Formula, Symmetry, Case, Theory, Remark, Result, experiment
FeCoPd₂, I4̄m2, -, DFT-PBEsol, -, calculated Eg 0.00 eV, -
vacancy-ordered double perovskite rubidium hexachlorotellurate, -, -2.4% (001) biaxial strain, DFT-PBE, -, hole effective mass mh* harmonically averaged over directions 1.948 m_0; strain-induced change in total energy 2.494 meV atom⁻¹; mean in-plane stress σ∥ (positive = tensile) -0.460 GPa, -
Pt₅B₄, P6₃/mmc, -, PET-OMat-S (machine-learned potential), without LO-TO splitting, maximum zone-center phonon frequency (no LO-TO splitting) 411 1/cm, -
AgZn₃, P6̄m2, -, DFT-PBE, doubtful, electronic density of states near the Fermi level (within about 0.2 eV) 0.209 states/eV per atom; Fermi-surface average of vF 12.26 10⁵ m/s, -
InBNSb, Pmm2, -, rev-vdW-DF2, -, ΔHf 0.24 eV atom⁻¹, -
InAl3P2As2, Pm, +2.4% biaxial strain in the (001) plane, PBE+D3(BJ), doubtful, me* 0.27 m_0, -
Ni₂AuCuSn₄, P2/m, -, DFT (r2SCAN), -, ΔHf -0.15 eV atom⁻¹, -
BaSrBi₆, P4/mmm, -, DFT-PBE, -, atomic volume 34.4 A^3/atom, -
Au₃AsS₃, R3m, -, DFT (r2SCAN), -, ΔHf 0.26 eV atom⁻¹, -
Co₂Au₃, R3̄m, -, EAM (force field), -, elastic stiffness c44 40.05 GPa; Poisson's ratio νH in the Hill approximation 0.385; polycrystalline P-wave velocity 3.834 km/s; S-wave velocity of the polycrystalline material 1.659 km/s; Debye temperature ΘD from the average sound velocity 227.5 K, -
EuTlSSe, R3m, -, DFT (r2SCAN), doubtful, electronic density of states near the Fermi level (within about 0.2 eV) 0.730 states/eV per atom; spin polarisation near the Fermi level 73.56 %, -
Y₂Sc₃GaN₆, C2/m, -, DFT-PBE, -, ΔHf -1.42 eV atom⁻¹, -
NaCuO, I4/mmm, -2.4% (001) biaxial strain, RPBE, -, atomic volume 16.1 A^3/atom, unstrained NaCuO (I4/mmm): volume = 15.27 Å³/atom (diffraction)
Sr₂ZrTiO₆, P4/mcc, -, DFT-PBE, doubtful, me* 0.83 m_0, -
RuCo2PdSi8, Pmmm, at 12 GPa, DFT-PBEsol, -, atomic volume 13.0 A^3/atom, -
NaCdSb, Pnma, -0.8% biaxial strain in the (001) plane, DFT-PBEsol, doubtful: the gap is so narrow that the bands may be crossed or inverted, "calculated direct gap Eg,dir 0.020 eV", -